Calculated properties

CdHgBiCl (space group P3m1), at 0.5 GPa | r2SCAN+rVV10 | DOS within ~0.2 eV of EF 0.238 states/eV per atom
LaCrGe3 (space group No. 194), -1.5% (10-10) biaxial strain | LDA | DOS within ~0.2 eV of EF 0.489 states/eV per atom | spin polarisation in the vicinity of the Fermi level -5.69 % | highest spin moment of any atom 1.216 μ_B; vs measured: unstrained LaCrGe3 (hexagonal BaNiO3-type, P63/mmc): ordered moment = 1.25 μB (for Cr)
ScInN2 (space group No. 25), -0.75% (001) biaxial strain | PBEsol | conduction-band effective mass 0.37 m₀
SiGe (space group No. 194), at a pressure of 2 GPa | rSCAN (remark: doubtful: it includes the strain energy of another functional's geometry) | enthalpy referenced to the hexagonal wurtzite (WZ) structure 389.2 meV atom⁻¹
tetragonal tungstia (space group No. 130) | r2SCAN (remark: doubtful: it includes the strain energy of another functional's geometry) | E_f -2.26 eV atom⁻¹; vs measured: WO3 (monoclinic, P21/c): formation enthalpy = -2.184 eV/atom (298 K)
PtCu (space group No. 187) | PW91 | ⟨vF⟩ 7.469 10⁵ m/s | energy difference ΔE with respect to the Cmmm phase -39.21 meV atom⁻¹
LaY (space group No. 156), sheared by +1.5% between the [1-100] and [11-20] axes | MACE-MPA-0 (machine-learned potential) | E_strained − E_unstrained 0.470 meV atom⁻¹ | tangential stress 0.287 GPa
La2RuAlO6 (space group No. 87), -0.75% (001) biaxial strain | PBEsol | unit cell dimension a 5.372 angstrom | length of lattice vector c 7.855 angstrom | density 7.352 g/cm³ | average nearest-neighbour interatomic distance 2.010 angstrom | minimum first-shell distance around Ru 2.014 angstrom | maximum first-shell Ru–neighbour separation r_max 2.025 angstrom
Ti2NbN3 (space group No. 69) | MACE-MPA-0 (machine-learned potential) | V/N 10.0 Å³ per atom
KTi2CP (space group No. 99), -2.25% (110) biaxial strain | LDA | V/N 20.0 Å³ per atom
w-boron nitride | LAK (remark: without LO-TO splitting) | ω_max(Γ) 1150 cm^-1; vs measured: BN (hexagonal, AA' stacking, P63/mmc): highest zone-centre phonon = 1366 cm⁻¹ (Raman spectroscopy)
TaTiSi2 (space group No. 26), in the unit cell of ZrTiSi2 | PBEsol | average nearest-neighbour interatomic distance 2.534 angstrom | Ta-site bond length averaged over the 7 nearest neighbours 2.697 angstrom
SnReSSe3 (space group No. 156), -2% (0001) biaxial strain | LDA | DOS within ~0.2 eV of EF 0.650 states/eV per atom
ScZnInO4 (space group No. 160) | SevenNet-l3i5 (machine-learned potential) | Hill shear modulus 50.38 GPa | Hill Young's modulus EH 134.9 GPa | c11 222.3 GPa | c12 132.9 GPa | c13 86.10 GPa | c33 209.3 GPa
MgZn5O6 (space group No. 8), (001) biaxial strain, ε∥ = +2.4%, ε⊥ = 0 | vdW-DF-cx | theoretical Eg 1.19 eV
TaMoN2 (space group No. 174), +3% strain applied along the [11-20] axis | PET-OMat-S (machine-learned potential) | V/N 11.3 Å³ per atom
Ga2PAs (space group No. 156) | LDA | V/N 20.8 Å³ per atom
O3-NaScO2, -1.2% strain applied along the [0001] axis | PET-MAD-S 1.6+D3(BJ) (machine-learned potential) | E_strained − E_unstrained 0.838 meV atom⁻¹ | longitudinal stress in uniaxial tension (+) or compression (−) -2.006 GPa
CdZnTe2 (space group No. 115), in the unit cell of HgZnTe2 | PBEsol | bulk modulus K 44 GPa
Zn8S5Se3 (space group No. 156) | Stillinger-Weber (force field) | V/N 21.0 Å³ per atom
ZrVN2 (space group P-6m2) | PBE | bulk modulus K 264 GPa
Mg5ZnO6 (space group No. 12), +2% (001) biaxial strain | PBE | E_strained − E_unstrained 6.796 meV atom⁻¹ | average in-plane normal stress (+ tensile, − compressive) 5.627 GPa
TaNbN2 (space group No. 44) | PBE | lowest q = 0 optical phonon frequency ν_opt (minus sign if imaginary) 189.4 cm^-1
Sr2TiSnO6 (space group No. 225) | LAK (remark: doubtful) | conduction-band effective mass 3.41 m₀
NbN (space group Fm-3m) | r2SCAN | density 8.276 g/cm³ | average nearest-neighbour interatomic distance 2.205 angstrom | unit cell dimension a 4.411 angstrom | minimum pair distance r_min around Nb sites 2.205 angstrom; vs measured: density = 8.47 g/cm³ (cubic, 298 K), a = 4.388 Å (fcc)
tetragonal lead(II) titanate, +2.4% strain applied along the [001] axis | HSE06 | theoretical minimum direct energy gap 3.866 eV
CdSbAlS4 (space group No. 82) | WC | theoretical minimum direct energy gap 1.460 eV
MoTaAs3 (space group No. 12), +0.5% strain applied along the [100] axis | PBE | maximum first-shell Mo–neighbour separation r_max 2.626 angstrom | mean lateral strain ε_lat -0.154 %
TaNbO5 (space group No. 6), +1.5% strain applied along the [001] axis | PBE | V/N 14.1 Å³ per atom
K2AgVSe4 (space group Fddd), -3% biaxial strain in the (001) plane, other dimensions held | GLLB-SC | theoretical minimum direct energy gap 1.738 eV
PbSnS2, free-standing 2D crystal | HSE06@PBE (remark: doubtful) | E_vac − E_VBM 5.06 eV
t-zirconium(IV) oxide, (110) biaxial strain, ε∥ = +2%, ε⊥ = 0 | PBEsol | E_strained − E_unstrained 10.95 meV atom⁻¹ | average in-plane normal stress (+ tensile, − compressive) 7.963 GPa